| formula | symmetry | functional | remark | result | lab value |
|---|---|---|---|---|---|
| Al4 In2 N3 Sb3 | No. 156 | HISS | - | D(E) averaged from about 0.4 eV below to about 0.4 eV above EF 0.108 states/eV per atom | - |
| PdAuCuIn | F222 | r²SCAN | - | D(E) averaged from about 0.4 eV below to about 0.4 eV above EF 0.336 states/eV per atom; highest zone-center phonon frequency of the computed cell 188.9 cm-1 | - |
| MnAu₂ intermetallic | No. 139 | r²SCAN | - | D(E) averaged from about 0.4 eV below to about 0.4 eV above EF 0.316 states/eV per atom; electron spin polarization in an energy window around EF -13.39 %; largest atomic spin magnetic moment 4.229 μ_B | ordered moment = 3.6 μB (powder, for Mn, 0 K, neutron diffraction) |
| L12 PtPd₃ | - | HSE06 | - | D(E) averaged from about 0.4 eV below to about 0.4 eV above EF 1.277 states/eV per atom | - |
| NbCrMo intermetallic | No. 74 | GGA-PBEsol | - | D(E) averaged from about 0.4 eV below to about 0.4 eV above EF 1.142 states/eV per atom; G_VRH 47.82 GPa; Hill Young's modulus EH 134.5 GPa; highest zone-center phonon frequency of the computed cell 388.5 cm-1; mixing energy relative to NbCr₂ and NbMo₂ in the Fd3̄m structure 28.21 meV per atom; Poisson's ratio (Voigt–Reuss–Hill average) 0.406 | - |
| Sr2N2H | C2/c | rVV10 | - | D(E) averaged from about 0.4 eV below to about 0.4 eV above EF 0.420 states/eV per atom | - |
| Ti2Co3NiAl6 | I4mm | r²SCAN | - | D(E) averaged from about 0.4 eV below to about 0.4 eV above EF 0.578 states/eV per atom | - |
| titanium vanadium aluminum carbide (Ti₂VAlC₂) | No. 156 | WC | - | D(E) averaged from about 0.4 eV below to about 0.4 eV above EF 0.382 states/eV per atom | - |
| cubic perovskite PbMoO3 | Pm-3m | HSE06 | - | D(E) averaged from about 0.4 eV below to about 0.4 eV above EF 0.357 states/eV per atom; highest zone-center phonon frequency of the computed cell 618.4 cm-1 | - |
| Ta₆Mn₄CoPd intermetallic | No. 139 | rMS-RPBEl | - | D(E) averaged from about 0.4 eV below to about 0.4 eV above EF 0.589 states/eV per atom; electron spin polarization in an energy window around EF 8.84 %; largest atomic spin magnetic moment 1.596 μ_B | - |
| Au₃Li intermetallic | No. 69 | GGA-PBEsol | doubtful: it relaxed to a cell whose proportions differ from the given one's by over 8% | D(E) averaged from about 0.4 eV below to about 0.4 eV above EF 0.232 states/eV per atom; highest zone-center phonon frequency of the computed cell 309.8 cm-1 | - |
| calcium magnesium germanide (CaMg₃Ge₈) | No. 166 | HSE06 | - | D(E) averaged from about 0.4 eV below to about 0.4 eV above EF 0.172 states/eV per atom | - |